When FePd3 (Pm-3m) is measured, the ordered moment is 3 μB (for Fe, neutron diffraction) and the saturation moment per atom is 1.1 μB (Cu3Au type, atomically ordered, low temperature). r2SCAN gives L12 FePd$_{3}$ (Pm-3m) a largest local moment of 3.57 Bohr magnetons, a saturation magnetisation μ_0M_s of 0.90 T, an abs(P(E$_{F}$)) of 48 % and an energy gain of the FM state over the most stable alternative spin configuration of 87 meV per magnetic atom.
AFQMC on the volume (with the RPA's size correction) predicts that As$_{2}$InLiO$_{7}$ (C2) has a bulk modulus from auxiliary-field quantum Monte Carlo of 96.6 GPa, an AFQMC equilibrium volume of 12.55 Å³/atom and an AFQMC volume correction of -0.9 %.
OFR2 predicts that Be$_{3}$Fe (Pm-3m) has a density of 4.11 g/cm^3 and a DOS at the Fermi level of 0.25 per eV per atom.
r²SCAN+rVV10 gives C$_{2}$H$_{6}$TeSBr$_{4}$ (P-1) a bulk modulus B of 11 GPa.
r2SCAN gives the (011) surface of U3O8(OH)2 (P-1) a surface energy γ of 0.37 J/m2.
Measurements on CuGaS2 (I-42d) find a band gap of 2.38 eV (chalcopyrite, 298 K) and a density of 4.4 g/cm³ (gallite, calculated from lattice constants, X-ray cell). HSE06 gives chalcopyrite CuGaS2 (I-42d) a theoretical smallest valence-to-conduction band separation at the same k-point of 2.15 eV, a bandgap calculated with spin–orbit coupling (SOC) of 2.14 eV, a density of 4.32 g/cm^3 and a formation energy with respect to competing phases of -103 meV atom⁻¹.
r2SCAN predicts that N$_{7}$Si$_{4}$SrY (P6$_{3}$mc) has a density of 4.18 g/cm^3, a formation energy with respect to competing phases of -3 meV atom⁻¹ and a cohesion energy of 5.94 eV atom⁻¹.
the RPA on the bulk modulus (on r²SCAN's orbitals) gives F$_{2}$N$_{2}$Ra$_{3}$Sr (Cm) a bulk modulus in the random-phase approximation of 48.7 GPa.
r²SCAN0 predicts that Sr3Ga2O6 (P21/c) has a formation energy from the elements of -2.60 eV atom⁻¹.
derived from r²SCAN and from the RPA on the volume (on r²SCAN's orbitals) gives Ag$_{2}$Se$_{4}$ThTl$_{2}$ (C2/m) a contraction due to the RPA correction of 2.9 %.
r²SCAN+U gives BaO$_{11}$Ta$_{2}$V$_{2}$ (R-3m) a net spin moment of 0.00 μB/atom.
r2SCAN predicts that an Au$_{5}$Cu$_{2}$(107) slab (I4/mmm) has a work function φ of 5.06 eV.
diffusion Monte Carlo on cohesion (with LDA's fixed nodes) gives cubic antiperovskite BrK$_{3}$O a diffusion Monte Carlo cohesive energy of 2.85 eV atom⁻¹.
r2SCAN predicts that an IrSiY(201) slab (Pnma) has a work function φ of 3.57 eV.
r2SCAN gives CaCo$_{2}$Si$_{2}$ (I4/mmm) a formation energy from the elements of -0.55 eV atom⁻¹.
HSE06 predicts that CaMnSe2 (R-3m) has a theoretical VBM–CBM gap of 2.81 eV.